Simulation summary

[r²SCAN] TiGeO4 in #65, [001] axis strained uniaxially by -1.5%: strain energy per atom = 3.123 meV/atom, uniaxial stress (tension positive) = -6.794 GPa
[PBEsol on HSE06 bands+SOC] ScAuO2 in #166: directionally averaged electron mobility at 300 K = 117.0 cm²/(V s), μ_e in the basal plane at 300 K = 145.5 cm²/(V s), c-axis electron mobility at 300 K = 59.98 cm²/(V s), 300 K hole mobility μ_p, avg. over crystal directions = 87.38 cm²/(V s), hole drift mobility μ_p (⊥ c, T = 300 K) = 113.3 cm²/(V s), hole drift mobility μ_p (∥ c, T = 300 K) = 35.62 cm²/(V s)
[LAK] ordered BeSnP1.5Sb0.5 in #5 (remark: doubtful: it includes the strain energy of another functional's geometry): E_f = -0.15 eV per atom
[PBEsol] CuY3N2S2 in #115 (remark: without LO-TO splitting): top zone-centre optical mode = 507 cm^-1
[HSEsol] B1 ScS: volume = 17.0 Å3/atom [experiment: volume 17.23 Å³/atom (diffraction)]
[MN15-L] BaMg2Ag2 in I4/mmm: D(E) averaged from about 0.2 eV below to about 0.2 eV above E_F = 0.584 states/eV per atom
[HSE06] W3Cr5 in #123, with the lattice vectors of V3Cr5: computed E_g = 0.00 eV
[optB88-vdW] RuOI2 in Immm: softest optical mode frequency at q = 0 (negative if unstable) = 63.68 cm^-1
[CAM-B3LYP] AgScS2 in #115: computed E_g = 5.64 eV
[HSE06] ordered Mg0.75Zn0.25Se in #38, biaxially strained by -1% in the (010) plane: computed smallest direct gap = 3.215 eV
[r²SCAN] Co2AlSi in #225, (110) in-plane biaxial strain of +1.6%, no out-of-plane cell relaxation (remark: without LO-TO splitting): top zone-centre optical mode = 366 cm^-1
[rVV10] Ga2BNP2 in Cm (remark: doubtful: it includes the strain energy of another functional's geometry): E_f = -0.29 eV per atom
[MACE-MPA-0 (machine-learned potential)] CsMgN3O6 in R3: polycrystalline shear modulus in the Voigt-Reuss-Hill approximation = 13.33 GPa, E_Hill = 34.99 GPa, elastic constant C11 = 53.31 GPa, elastic constant C12 = 18.64 GPa, elastic constant C13 = 20.87 GPa, elastic constant C33 = 52.13 GPa
[r²SCAN] Ca3YLu2Rh6 in #65 (remark: without LO-TO splitting): top zone-centre optical mode = 241 cm^-1
[HSEsol] CaZr2TeO8 in #65, (001) in-plane biaxial strain of +3%, no out-of-plane cell relaxation (remark: without LO-TO splitting): top zone-centre optical mode = 755 cm^-1
[PBEsol] Hf4AuSiC2 in #187, with the lattice vectors of Ta4AuSiC2: room-temperature resistivity = 26.5 micro-ohm cm